Computed values

crystal	symmetry	system	method	remark	result	experiment
Au$_2$CuAlTe$_4$	Aem2, orthorhombic	at 0.5 GPa	rMS-RPBEl	-	density of electronic states g(E) within roughly 0.4 eV on either side of the Fermi level 0.516 states/eV per atom	-
LiNdSe$_2$	R$\bar{3}$m, rhombohedral	-	LDA+U+SOC	-	net magnetic moment μ 0.73 μB per atom	-
Y2FeC	Immm	+1% biaxial strain in the (001) plane, other dimensions held	GGA-PBEsol	-	calculated band gap 0.00 eV	-
InSc$_2$Al$_4$N$_7$	R3m, rhombohedral	+2% biaxial strain in the (0001) plane	r²SCAN	-	hole eff. mass (directional harmonic avg.) 0.763 m_e; total energy per atom referenced to zero strain 10.55 meV per atom; avg. in-plane stress (+ = tension) 6.886 GPa	-
C$_{18}$H$_{12}$N$_2$O$_2$	P$\bar{1}$, triclinic	-	HSE06+D3(BJ)	-	calculated band gap 1.91 eV	C18H12N2O2 (P-1): optical gap = 2.1 eV (film, UV-Vis absorption onset)
ZrTaGaC	P63mc	-	r²SCAN	-	mean atomic volume 15.4 Å3/atom	-
NaLiV2S4	P-3m1	on the lattice of NaLiTa2S4	PET-OMAD-S (machine-learned potential)	-	G$_{VRH}$ 42.65 GPa; polycrystalline Young's modulus (Hill) 102.0 GPa; c$_{11}$ 140.7 GPa; c$_{12}$ 29.61 GPa; c$_{13}$ 17.06 GPa; c$_{33}$ 103.3 GPa	-
Fe$_3$Si	Fm$\bar{3}$m, cubic	-	r²SCAN	-	a 5.626 Å; D$_{calc}$ 7.295 g/cc; average nearest-neighbour interatomic distance 2.436 Å	a = 5.65 Å (D0_3, powder XRD), density = 7.23 g/cm³ (cubic)
WSe$_2$	P$\bar{6}$m2, hexagonal	at 2 GPa	HSE06+D3	-	electron band mass 0.49 m_e	-
GaIn$_3$N$_3$As	P3m1, trigonal	-	vdW-DF-cx	-	mean atomic volume 17.5 Å3/atom	-
CsAlTe$_2$	C2/c, monoclinic	-	r²SCAN	-	E$_{form}$ -1.02 eV/atom	-
In$_4$SnSe$_8$	R3m, rhombohedral	-	PET-MAD-S 1.6 (machine-learned potential)	-	E$_{form}$ -0.61 eV/atom	-
Mn$_4$PdPt	Amm2, orthorhombic	-	r²SCAN	doubtful: the run may have ended in a false, metastable or unconverged electronic or spin state	net magnetic moment μ 2.46 μB per atom	-
PtSSe	P3m1, trigonal	-	rev-vdW-DF2	-	density of electronic states g(E) within roughly 0.4 eV on either side of the Fermi level 0.236 states/eV per atom	-
NiCo3Al4	P4/mmm	-	r²SCAN+rVV10	-	density of electronic states g(E) within roughly 0.2 eV on either side of the Fermi level 0.542 states/eV per atom	-
Sn$_4$ZrS$_{10}$	P$\bar{3}$m1, trigonal	-	HSE06	doubtful: it includes the strain energy of another functional's geometry	E$_{form}$ -0.66 eV/atom	-